Calculated properties

Q: What does PBE give for the Cu2ScN2I(100) surface (No. 119) (film thickness 8.1 Å)?
A: The vacuum work function is 4.99 eV.

Q: What does r2SCAN give for neutral antisite platinum on the aluminum sublattice (10-fold site) in PtCuAl4 (No. 166) (24-atom simulation cell)?
A: The mean outward displacement of first-shell atoms from the defect site is -0.020 Å and the largest atomic shift in the host crystal is 0.124 Å.

Task: estimate the PBE result for the Rh3Ni2(100) surface (No. 12) (film thickness 11.3 Å).
Answer: density of states within about 0.2 eV of the Fermi energy 1.909 states/eV per atom, spin polarization ratio near the Fermi energy -8.62 % and largest on-site spin moment 0.518 Bohr magnetons

Task: estimate the HSE06 result for a neutral molybdenum vacancy in MoPO5 (No. 85) (28-atom simulation cell).
Answer: calculated energy gap between occupied and unoccupied states 1.994 eV, total magnetic moment per cell 2 Bohr magnetons and largest on-site spin moment 1.523 Bohr magnetons

Measurements on AgI (P6mm) find a volume of 34.45 Å³/atom (diffraction).
Task: estimate the SevenNet-0 (machine-learned potential) result for rock-salt silver(I) iodide.
Answer: V/N 29.3 Å³/atom

Q: What does PBE give for LiAg3 (No. 139)?
A: The density of states within about 0.4 eV of the Fermi energy is 0.286 states/eV per atom.

Task: estimate the WC result for the (100) surface of WTiO4 (I-4m2) (5.8 Å film) (remark: doubtful: it includes the strain energy of another functional's geometry).
Answer: surface formation energy 1.59 J m-2

Task: estimate the PBE result for O substituting for C in HfZrCN (R3m) (1 in 7) (remark: doubtful).
Answer: energy of substitution -3.17 eV

Task: estimate the rev-vdW-DF2 result for alpha-platinum(IV) oxide (No. 164).
Answer: calculated minimum direct band gap 1.861 eV

Task: estimate the HSE06 result for scandium orthoaluminate (No. 167).
Answer: calculated band gap 5.74 eV

Q: What does PET-OMAD-S (machine-learned potential) give for the orthorhombic tungsten diphosphide(010) surface (film thickness 11.1 Å)?
A: The surface formation energy is 1.43 J m-2.

Q: What does PBEsol give for a sheet of Nb2W2Te3Se5 (remark: doubtful)?
A: The CBM depth below vacuum is 5.23 eV.

Q: What does PBE give for the (11-20) surface of NiPt (R-3m) (8.0 Å film)?
A: The net magnetization is 0.56 μ_B/atom.

Q: What does PBE+D3(BJ) give for a sheet of LuLaTe6 (Amm2) (1 layer)?
A: The average distance from each atom to its closest neighbor is 3.113 Å, the geometric thickness (center to center of the outermost atoms) is 9.187 Å and the unit-cell edge length a is 4.329 Å.

Q: What does SevenNet-0 (machine-learned potential) give for the SnGeO4(010) surface (No. 65) (film thickness 9.8 Å)?
A: The surface formation energy is 0.98 J m-2.

Task: estimate the PBE result for the (100) surface of TiSiO4 (Cmmm) (9.5 Å film).
Answer: calculated band gap 0.66 eV

Q: What does LDA give for a neutral platinum vacancy in PtCuAl3 (No. 156) (vs. pure elements, 30 atoms/cell) (remark: doubtful: it includes the strain energy of another functional's geometry)?
A: The formation energy is 3.52 eV.

Task: estimate the PBE result for the W2Si3Ge(010) surface (No. 38) (film thickness 6.9 Å) (remark: doubtful).
Answer: density of states within about 0.2 eV of the Fermi energy 0.647 states/eV per atom

Task: estimate the PBEsol result for a hafnium atom occupying a titanium lattice site (site 2 of 2) in Ti2IrPtSi4 (No. 6) (site fraction 1/8).
Answer: density of states within about 0.4 eV of the Fermi energy 0.458 states/eV per atom

Task: estimate the r2SCAN result for the Pd2SiGe(001) surface (No. 4) (film thickness 16.1 Å) (remark: doubtful: it includes the strain energy of another functional's geometry).
Answer: surface formation energy 0.77 J m-2

Q: What does optB86b-vdW give for a nitrogen atom occupying an oxygen lattice site in AuInO2 (No. 166) (N doping level: 12.5%)?
A: The density of states within about 0.4 eV of the Fermi energy is 0.370 states/eV per atom.

Task: estimate the PW91 result for the Li2TaSbO6(11-20) surface (No. 148) (film thickness 7.8 Å) (remark: doubtful: it includes the strain energy of another functional's geometry).
Answer: surface formation energy 1.33 J m-2

Task: estimate the PBEsol result for Zn substituting for Ga (site 1 of 4) in Ga4PAs3 (R3m) (6.25% Zn).
Answer: unit-cell edge length a 3.952 Å, lattice constant c 38.92 Å, mean dopant-site bond length (CN = 4) 2.407 Å and per-atom volume change ΔV/V_0 -0.318 %

Q: What does PBEsol give for the B1 lithium chloride(001) surface (film thickness 10.1 Å)?
A: The IP is 7.06 eV.